DFT results

Calculations on the (100) surface of ZrO2 (space group Pca21) (8.0 Å film) with HSE06 (remark: doubtful: the cells may differ in a second way, such as a distortion that only some of them made, so their differences needn't come from the stated change) yield an ionization energy of 8.19 eV.

Experiment gives WP (Pnma) a volume of 14.39 Å³/atom (diffraction). Calculations on MnP-type tungsten phosphide (space group Pnma) with r²SCAN yield a volume of 14.6 Å³ per atom.

Calculations on the Va_Se⁰ defect in VMoS2Se2 (space group P-6m2) (24-atom cell) with optB88-vdW yield a density of states within about 0.4 eV of the Fermi level of 0.263 states/eV per atom, a net spin moment of the cell of 0.001 μB and a largest spin moment on one atom of 0.002 μB.

Calculations on Na2MnCl4(010) surface (space group Pbam) (5.9 Å film) with BLYP yield a largest spin moment on one atom of 4.473 μB.

Calculations on the (110) surface of Ti2GaAl (space group Pmmm) (4.6 Å film) with LDA (remark: doubtful: it includes the strain energy of another functional's geometry) yield a surface energy of 1.96 J/m².

With PET-OMat-S (machine-learned potential), we obtain for ordered Al0.5In0.5B3P2Sb2 (space group Cm) a bulk modulus of 72 GPa.

Calculations on ordered GaP0.5As0.5(100) surface (space group C2/m) (19.7 Å film) with PBE+D3 (remark: doubtful: it includes the strain energy of another functional's geometry) yield a surface energy of 1.16 J/m².

With r²SCAN, we obtain for a (100) film of FeCo2Ni2 (about 11 Å thick (on the ordered crystal's own axes), with Pt for the outermost Co) a calculated band gap of 0.00 eV.

With r²SCAN+D4, we obtain for ordered BiSbSe1.5Te1.5 (space group Pm) an electron effective mass of 0.15 electron masses.

Calculations on ordered Hf0.5Zr0.5TiN(100) surface (space group Cmmm) (7.0 Å film) with r²SCAN (remark: doubtful: it includes the strain energy of another functional's geometry) yield a surface energy of 2.14 J/m².

Calculations on a neutral In vacancy (site 1 of 7) in In7GaN8 (space group P3m1) (48-atom cell) with SCAN (remark: doubtful: the moment doesn't fit the electron count, so bands are partly filled on this k-mesh) yield a net spin moment of the cell of 3.117 μB and a largest spin moment on one atom of 0.542 μB.

With PBEsol, we obtain for the As_P defect (next to 4 In) in ordered Al0.2In0.4Ga0.4P (space group I-4m2) (1 in 25) (remark: doubtful: it includes the strain energy of another functional's geometry) a substitution energy of 0.15 eV.

Calculations on TiNb2AlC2 (space group P3m1) with vdW-DF-cx yield a density of states within about 0.4 eV of the Fermi level of 0.339 states/eV per atom.

Calculations on the Sn_Pb defect in ScPb2TaO6 (space group Pmm2) (1 in 8) with PBEsol yield a lattice constant a of 4.011 Å, a lattice constant b of 8.108 Å, a lattice constant c of 4.165 Å, a mean distance from the doped site to its 6 nearest neighbours of 2.550 Å and a change in volume per atom of 0.015 %.

With r²SCAN, we obtain for potassium hexachlorotungstate(IV) (K2WCl6) (space group Fm-3m) (remark: doubtful) a density of states within about 0.4 eV of the Fermi level of 0.779 states/eV per atom.

With PBEsol, we obtain for CuPt (space group P4/mmm) (remark: doubtful: the cell and its end members may not have kept one structure) an energy of mixing from Cu and Pt in the Fm-3m structure of -116.4 meV/atom.